Calculated properties

When MgTe in F$\bar{4}$3m is calculated with DFT (r2SCAN), the calculated energy band gap is 3.10 eV. Measurements on MgTe (F-43m) find a band gap of 3.4 eV (zincblende, direct, low temperature).
When Lu$_2$InGe in Amm2 is calculated with DFT (r2SCAN), the ΔE$_f$ is -0.67 eV atom⁻¹.
When CuAgHgSiTe$_4$ in I$\bar{4}$ is calculated with DFT (LDA), the ΔE$_f$ is -0.06 eV atom⁻¹.
We ran hybrid DFT (HSE06) on Y$_2$PtAl in Amm2 and found that its mean density of states in a window of roughly ±0.4 eV centred on E$_F$ is 0.665 states/eV per atom.
We ran hybrid DFT (HSE06) on Sr$_3$AgPd$_2$Zn$_3$Ga$_3$ in Cm and found that its mean density of states in a window of roughly ±0.4 eV centred on E$_F$ is 0.354 states/eV per atom.
When LN-type ZnSnO$_3$ (+2.25% [0001] uniaxial strain) is calculated with r2SCAN+D3(BJ)-ATM, the static dielectric constant κ is 15.8.
When Ti$_3$Zn$_2$Cd in Cmmm is calculated with DFT-PBEsol, the net magnetic moment μ is 0.22 μB/atom.
When ZrS$_2$ in P6$_3$mc (-4.5% equibiaxial strain in (0001)) is calculated with BEEF-vdW (remark: without LO-TO splitting), the highest optical phonon frequency at Γ is 369 1/cm. Measurements on unstrained ZrS2 (P-3m1) find a highest zone-centre phonon of 335 cm⁻¹ (Raman at room temperature).
We ran DFT (r2SCAN) on NaAuC$_2$ in C2/m and found that its average volume per atom is 18.1 A^3/atom.
When SrMg$_2$O$_3$ in Immm is calculated with r2SCAN+D4, the calculated lowest direct bandgap is 4.129 eV.
When wurtzite BeTe is calculated with DD-r2SCANH, the calculated energy band gap is 3.22 eV. Measurements on BeTe (zincblende, F-43m) find a band gap of 2.7 eV.
When YTiNb$_2$Ge$_2$ in P4mm is calculated with SCAN, the mean density of states in a window of roughly ±0.2 eV centred on E$_F$ is 0.782 states/eV per atom.
When Ba$_2$Au$_2$Zn in Immm (using the Ba$_2$Rh$_2$Zn cell parameters) is calculated with DFT (r2SCAN), the dimensionless electron–phonon coupling λ$_{el}$-ph is 0.456 and the electron mean free path (EMFP) at room temperature is 5.968 nm.
We ran DFT-PBEsol on RbCs$_4$AuP$_2$ in R$\bar{3}$m and found that its ΔE$_f$ is -0.33 eV atom⁻¹.
When Sc$_4$Zr$_2$Al$_2$ON in I4/mmm (using the Sc$_4$Zr$_2$In$_2$ON cell parameters) is calculated with hybrid DFT (HSE06), the calculated energy band gap is 0.00 eV.
When Sr$_4$Se$_3$S in Pm$\bar{3}$m is calculated with GLLB-SC, the direction-averaged hole mass m$_h$ (harmonic mean) is 0.563 mₑ.